In experiments on AgGaO2 (R-3m), the band gap is 2.5 eV (3-layer polytype, powder, diffuse reflectance). We ran MVS on α-silver gallium oxide and found that its theoretical E_gap is 1.39 eV.
When MgZn4S3Te2 (Imm2) (+2% uniaxial strain along [100]) is calculated with r2SCAN meta-GGA, the strain energy per atom is 2.184 meV per atom and the axial stress under uniaxial loading (tensile positive) is 1.459 GPa.
When Ru3Ni2 (Cmmm) is calculated with DFT (PBEsol), the E_f is 0.15 eV atom⁻¹.
We ran AM05 on CoPdCu2N (P4/mmm) and found that its net magnetization is 0.28 μB per atom.
In experiments on unstrained InSe (P-6m2), the band gap is 1.31 eV (4 K, near-band-edge photoluminescence peak). We ran HSE06+D3 on epsilon-indium monoselenide (+1.5% uniaxial strain along [11-20]) and found that its theoretical lowest direct band-gap energy E_dir is 1.104 eV, its strain energy per atom is 1.210 meV per atom and its axial stress under uniaxial loading (tensile positive) is 0.862 GPa.
When Sr2YNbO6 (P21/c) is measured, the volume is 14.05 Å³/atom (293 K, diffraction). When Sr2YNbO6 (C2/m) is calculated with MACE-MPA-0+D3(BJ) (machine-learned potential), the volume per atom is 14.4 Å³/atom.
We ran r²SCAN+D3(BJ) on C3BrN (P21/m) and found that its harmonic mean of the directional hole effective masses is 1.448 m_e.
We ran HSE06 hybrid DFT on Cs3La3Te2S4 (P1) (remark: doubtful: it includes the strain energy of another functional's geometry) and found that its alloy formation enthalpy from the R3m parent compounds CsLaTe2 and CsLaS2 is 27.47 meV per atom.
When Ti3C2 (R-3c) (on the lattice of Mo3C2) is calculated with r2SCAN meta-GGA, the ρ_ph(300 K) in the ab plane is 45.42 μΩ·cm, the c-axis ρ_e-ph at 300 K is 84.75 μΩ·cm, the electron-phonon coupling constant λ is 0.475 and the mean free path l_e of conduction electrons at 300 K is 3.154 nm.
We ran DFT (PBEsol) on BiSbIn2O6 (R3) and found that its E_f is -1.41 eV atom⁻¹.
We ran AM05 on germanium ditelluride (P41212) and found that its volume per atom is 33.2 Å³/atom.
When CsRbLi2I4 (Imm2) (+2% biaxial strain in the (100) plane) is calculated with r2SCAN meta-GGA, the unit-cell parameter a is 4.648 Å, the unit-cell edge length b is 8.448 Å, the length of lattice vector c is 17.42 Å, the crystallographic density D_x is 3.593 g cm⁻³, the mean nearest-neighbor separation is 3.042 Å and the minimum first-shell distance around Cs is 3.836 Å.
We ran DFT (PBEsol) on TiAu2Al (Fm-3m) (remark: without LO-TO splitting) and found that its highest phonon wavenumber at q = 0 (without LO–TO splitting) is 226 cm-1.
We ran HISS+SOC on BeHg4Se5 (I-4) and found that its theoretical lowest direct band-gap energy E_dir is 0.854 eV.
When MoRu2IrAl2 (I4mm) is calculated with PET-OMAD-S (machine-learned potential), the E_f is -0.54 eV atom⁻¹.
When Mg2Pd (I4/mmm) (on the lattice of Ti2Pd) is calculated with DFT (PBEsol), the lowest ω_opt(Γ) (< 0 if imaginary) is 212.0 cm-1, the ρ_ph(300 K) in the ab plane is 3.950 μΩ·cm, the c-axis ρ_e-ph at 300 K is 4.702 μΩ·cm, the electron-phonon coupling constant λ is 0.177 and the mean free path l_e of conduction electrons at 300 K is 25.49 nm.